Calculated properties

HfTiO4 [I-4m2], at 5 GPa by DFT (PBE) (remark: without LO-TO splitting) → highest-frequency Γ mode without LO–TO splitting 688 1/cm
PbWS4 [I41/a] by PET-OMAD-S (machine-learned potential) (remark: without LO-TO splitting) → highest-frequency Γ mode without LO–TO splitting 462 1/cm
ZrHf2S2Se4, atomically thin sheet, uniaxial strain of +1.5% in the sheet plane, transverse to the shortest primitive vector by CHGNet 0.3.0 (machine-learned potential) (remark: without LO-TO splitting) → highest-frequency Γ mode without LO–TO splitting 255 1/cm
t-Se by optB88-vdW (remark: without LO-TO splitting) → highest-frequency Γ mode without LO–TO splitting 196 1/cm; vs observed: highest zone-centre phonon 237 cm⁻¹ (trigonal, A1 mode, Raman scattering)
GeSiO4 [P21], -0.5% biaxial strain in the (001) plane by DFT (PBEsol) (remark: without LO-TO splitting) → highest-frequency Γ mode without LO–TO splitting 1134 1/cm
WC-type TaN, +1% (0001) biaxial strain by DFT (r2SCAN) (remark: without LO-TO splitting) → highest-frequency Γ mode without LO–TO splitting 536 1/cm
hexagonal SnAlBa [P-6m2], fixed BaAlGe cell by PET-MAD-S 1.6 (machine-learned potential) (remark: without LO-TO splitting) → highest-frequency Γ mode without LO–TO splitting 399 1/cm
rhombohedral In5P4As [R3m] by PET-MAD-S 1.6 (machine-learned potential) (remark: without LO-TO splitting) → highest-frequency Γ mode without LO–TO splitting 334 1/cm
zinc-blende CdSe [F-43m], (001) biaxial strain, ε_∥ = +2%, ε_⊥ = 0 by DFT (PBEsol) (remark: without LO-TO splitting) → highest-frequency Γ mode without LO–TO splitting 156 1/cm; vs observed: unstrained CdSe (zincblende, F-43m): zone-centre TO phonon 169 cm⁻¹ (300 K)
InBPSb [Pmm2] by DFT-LDA (remark: without LO-TO splitting) → highest-frequency Γ mode without LO–TO splitting 788 1/cm
Ti7Cu3Al4 [P4mm] by MACE-MPA-0 (machine-learned potential) (remark: without LO-TO splitting) → highest-frequency Γ mode without LO–TO splitting 306 1/cm
Al4Te2SeS [P3m1], +0.8% biaxial strain in the (0001) plane by PBE+D3(BJ) (remark: without LO-TO splitting) → highest-frequency Γ mode without LO–TO splitting 453 1/cm
In2HfSiO7 [Cm] by SevenNet-l3i5 (machine-learned potential) (remark: without LO-TO splitting) → highest-frequency Γ mode without LO–TO splitting 992 1/cm
CsCl-type AlSc, +1.5% (111) biaxial strain by DFT (PBEsol) (remark: without LO-TO splitting) → highest-frequency Γ mode without LO–TO splitting 290 1/cm
rhombohedral Sb, -0.5% (0001) biaxial strain by DFT (PBEsol) (remark: without LO-TO splitting) → highest-frequency Γ mode without LO–TO splitting 140 1/cm; vs observed: unstrained Sb (rhombohedral beta-antimony, R-3m): highest zone-centre phonon 150.1 cm⁻¹ (Raman microscopy)
rhombohedral GdLaH6 [R-3m] by PET-OMat-S (machine-learned potential) (remark: without LO-TO splitting) → highest-frequency Γ mode without LO–TO splitting 1118 1/cm